crystal; space group; theory; volume [A^3/atom]; observed
CoPtIrO6; P-31c; r²SCAN+U; 10.9; -
C12H17ClO3; P-1; r²SCAN+rVV10; 8.4; -
Sn12Co4Ba; Im-3; r2SCAN; 23.5; -
Ag2Cu; P4/nmm; r2SCAN; 15.3; -
MnMg2I6; P-31m; r²SCAN+U+rVV10; 34.2; -
Al7Cu4Mg3; C2/m; r2SCAN; 16.1; -
IrRh2Fe; I4/mmm; r2SCAN; 13.5; -
V6RuIr; Amm2; r2SCAN; 13.2; -
NpInCsBr6; P312; r²SCAN+rVV10; 42.5; -
Hf2CrNaF11; P-1; r²SCAN+U; 14.4; -
InZr3S; C2/m; r2SCAN; 21.1; -
C3H4N4Na2O7; C2/c; r²SCAN+rVV10; 10.2; volume = 10.78 Å³/atom (296 K, diffraction)
UY3Na4Se8; R-3m; r²SCAN+rVV10; 25.6; -
CsPtP2O8; R-3; r2SCAN; 15.2; -
ruthenium tetracarbonyl; Ibam; r²SCAN+rVV10; 15.0; RuC4O4 (P21/c): volume = 16.04 Å³/atom (diffraction)
GaZnCuF6; P-31c; r2SCAN; 11.9; -